formula, space group, system, measured, theory, remark, result
C14 TiZn2, -, -, -, DFT (PBEsol), doubtful, DOS within ~0.4 eV of EF 1.098 states/eV per atom
B-phase VO2, -, -, -, r2SCAN meta-GGA, -, DOS within ~0.4 eV of EF 0.371 states/eV per atom; spin polarization near EF 99.97 %; maximum spin magnetic moment on a single atom 1.175 μ_B
tetragonal CrSO6, "I4/mmm, #139", at 7.5 GPa, -, PW91, -, DOS within ~0.4 eV of EF 0.486 states/eV per atom
hexagonal ZrMn6Al3As3, "P-6m2, #187", "+4.5% biaxial strain in the (0001) plane, other dimensions held", -, SCAN, -, DOS within ~0.4 eV of EF 0.465 states/eV per atom; spin polarization near EF -17.58 %; maximum spin magnetic moment on a single atom 2.584 μ_B
orthorhombic ReMo3S8, "Imm2, #44", -, -, r2SCAN+rVV10, -, DOS within ~0.4 eV of EF 0.236 states/eV per atom
monoclinic WReS2Se2, "Pm, #6", -, -, r2SCAN meta-GGA, -, DOS within ~0.4 eV of EF 0.377 states/eV per atom
B2 MnZn, "Pm-3m, #221", -3.6% biaxial strain in the (001) plane, "unstrained Mn0.50Zn0.50 (alloy, β1, CsCl type, Pm-3m): ordered moment 3.4 μB (for Mn, canted, total Mn moment, neutron diffraction)", r2SCAN meta-GGA, -, DOS within ~0.4 eV of EF 0.395 states/eV per atom; maximum spin magnetic moment on a single atom 3.813 μ_B
monoclinic Ti2Ni2GeSi, "P21/m, #11", +1% biaxial strain in the (010) plane, -, DFT-LDA, "doubtful: the average over energy may be far from the value at the Fermi level itself, and can even change the other way", DOS within ~0.4 eV of EF 0.559 states/eV per atom
NiAs-type CrSb, -, spins alternating (10-10) planes, "CrSb (hexagonal, P63/mmc): ordered moment 2.7 μB (for Cr, neutron diffraction)", DFT (PBE), -, DOS within ~0.4 eV of EF 0.646 states/eV per atom; maximum spin magnetic moment on a single atom 3.020 μ_B
orthorhombic InB7P8, "Pmm2, #25", -, -, GFN1-xTB (tight binding), -, DOS within ~0.4 eV of EF 0.101 states/eV per atom
Ca3Ru2O7, I4/mmm, -, "Ca3Ru2O7 (orthorhombic bilayer Ruddlesden-Popper, Cmc21): ordered moment 1.95 μB (single crystal, for Ru, vibrating sample magnetometry)", optB88-vdW, -, DOS within ~0.4 eV of EF 0.417 states/eV per atom; spin polarization near EF -24.49 %; maximum spin magnetic moment on a single atom 1.331 μ_B
spinel Mg2VO4, -, +3.6% shear strain between [001] and [110], -, DFT-LDA, doubtful, DOS within ~0.4 eV of EF 0.377 states/eV per atom; spin polarization near EF 97.08 %
monoclinic WMoSe2Te2, "Pm, #6", -1% uniaxial strain along [100], -, DFT-LDA, -, DOS within ~0.4 eV of EF 0.299 states/eV per atom
trigonal Ge7SiC8, "P3m1, #156", -0.8% biaxial strain in the (0001) plane, -, rev-vdW-DF2, -, DOS within ~0.4 eV of EF 0.170 states/eV per atom; E_strain 1.768 meV per atom; average in-plane stress (σxx + σyy)/2 (tensile > 0) -2.808 GPa
hexagonal Zr3Al3C5, "P63/mmc, #194", at 4.5 GPa, -, r2SCAN meta-GGA, -, DOS within ~0.4 eV of EF 0.084 states/eV per atom
orthorhombic SrHfRu2Ge2, "Pmn21, #31", -, -, DFT (PBE), -, DOS within ~0.4 eV of EF 0.601 states/eV per atom
MnFe2Ga, I4/mmm, +2.25% biaxial strain in the (001) plane, -, WC, -, DOS within ~0.4 eV of EF 0.875 states/eV per atom; maximum spin magnetic moment on a single atom 2.250 μ_B
monoclinic SrRuO3, "C2/m, #12", +2% biaxial strain in the (100) plane, -, DFT (PBE), -, DOS within ~0.4 eV of EF 0.624 states/eV per atom; E_strain 1.621 meV per atom; average in-plane stress (σxx + σyy)/2 (tensile > 0) 1.270 GPa
rhombohedral CoNiSi4, "R-3m, #166", +1% uniaxial strain along [11-20], -, DFT (PBEsol), -, DOS within ~0.4 eV of EF 0.206 states/eV per atom; E_strain 0.878 meV per atom; applied uniaxial stress (σ > 0 for tension) 2.253 GPa
orthorhombic NbMo2WSe8, "Pmm2, #25", -1.5% biaxial strain in the (010) plane, -, r2SCAN+D3(BJ), -, DOS within ~0.4 eV of EF 0.313 states/eV per atom; E_strain 6.524 meV per atom; average in-plane stress (σxx + σyy)/2 (tensile > 0) -3.482 GPa
monoclinic Sc7Cl10, "C2/m, #12", -1% biaxial strain in the (001) plane, -, r2SCAN meta-GGA, -, DOS within ~0.4 eV of EF 0.449 states/eV per atom
rhombohedral BaPb3, "R-3m, #166", -1.5% biaxial strain in the (0001) plane, -, r2SCAN meta-GGA, -, DOS within ~0.4 eV of EF 0.463 states/eV per atom; average in-plane stress (σxx + σyy)/2 (tensile > 0) -1.018 GPa
orthorhombic CdCoO2, "Pmmm, #47", at 4.5 GPa, -, vdW-DF-C09, -, DOS within ~0.4 eV of EF 0.853 states/eV per atom; maximum spin magnetic moment on a single atom 2.421 μ_B
tetragonal Nb3MoCo12, "P4/mmm, #123", -, -, DFT (PBE), -, DOS within ~0.4 eV of EF 1.018 states/eV per atom